DFT results

Task: estimate the GGA-PBEsol result for Al5P2As2Sb (I-4m2).
Answer: volume 23.0 Å³/atom

Q: What does GGA-PBEsol give for smithsonite (ZnCO3)?
A: The volume is 9.3 Å³/atom.
Measurements on it find a volume of 9.39 Å³/atom (diffraction).

Task: estimate the GGA-PBE result for Si (C2/m) ((001) biaxial strain, ε = -0.8%).
Answer: volume 21.0 Å³/atom
Experimentally, unstrained Si (Fd-3m) has a volume of 20.02 Å³/atom (298 K, diffraction).

Task: estimate the GGA-PBEsol result for Nb3N5 (Cmcm).
Answer: volume 12.6 Å³/atom

Task: estimate the GGA-PBE result for MgCdSiGeO6 (R3).
Answer: volume 10.4 Å³/atom

Q: What does MACE-MPA-0 (machine-learned potential) give for HfZrMoN3 (Imm2)?
A: The volume is 12.0 Å³/atom.

Q: What does PET-MAD-S 1.6+D3(BJ) (machine-learned potential) give for Na2CaOF2 (P4/mmm) (-0.5% uniaxial strain along [001])?
A: The volume is 16.1 Å³/atom.

Task: estimate the GGA-PBEsol result for HfZn (Pm-3m).
Answer: volume 17.2 Å³/atom

Task: estimate the PET-OMat-S+D3(BJ) (machine-learned potential) result for CaCdI4 (C2/m).
Answer: volume 37.6 Å³/atom

Task: estimate the DFT-LDA result for ZrHfS4 (Pmmn).
Answer: volume 19.5 Å³/atom

Q: What does GGA-PBE give for ZB InP?
A: The volume is 26.4 Å³/atom.
As measured, it has a volume of 25.03 Å³/atom (diffraction).

Task: estimate the GGA-PBE result for Sn3GeSi2 (P3m1) (-0.5% biaxial strain in the (10-10) plane).
Answer: volume 28.3 Å³/atom

Q: What does PET-OMAD-S (machine-learned potential) give for In5GaAs6 (Pm) ((010) biaxial strain, ε = -0.75%)?
A: The volume is 27.1 Å³/atom.

Task: estimate the PET-OMat-S (machine-learned potential) result for LiCuGa2S4 (Fmm2).
Answer: volume 19.5 Å³/atom

Q: What does SevenNet-0 (machine-learned potential) give for WCr2B3 (C2/m)?
A: The volume is 9.2 Å³/atom.

Task: estimate the GGA-PBE result for Cd4ZnTe5 (Imm2) ((001) biaxial strain, ε = -3%).
Answer: volume 33.9 Å³/atom

Task: estimate the PET-MAD-S 1.6+D3(BJ) (machine-learned potential) result for Ge5SiN8 (F-43m) ((001) biaxial strain, ε = -3%).
Answer: volume 9.2 Å³/atom

Task: estimate the PET-MAD-S 1.6+D3(BJ) (machine-learned potential) result for HfPtS4 (P2/m) (+3% uniaxial strain parallel to [100]).
Answer: volume 21.0 Å³/atom

Task: estimate the PW91 result for fcc Ir (Fm-3m).
Answer: volume 14.5 Å³/atom
Measurements on it find a volume of 14.15 Å³/atom (diffraction).

Task: estimate the PET-OMAD-S (machine-learned potential) result for tausonite (SrTiO3).
Answer: volume 11.8 Å³/atom
In the lab, SrTiO3 (Pm-3m) shows a volume of 11.91 Å³/atom (diffraction).

Task: estimate the GGA-PBEsol result for Ag2In2Si (Cm).
Answer: volume 19.5 Å³/atom

Q: What does SCAN give for BaPd2PAs (P4mm)?
A: The volume is 21.5 Å³/atom.

Q: What does DFT-LDA give for GeAs2STe3 (R3m)?
A: The volume is 24.5 Å³/atom.

Task: estimate the DFT-LDA result for Ga (Cmce) (-2% uniaxial strain parallel to [010]).
Answer: volume 18.5 Å³/atom
When unstrained Ga (Cmce) is measured, the volume is 19.59 Å³/atom (diffraction).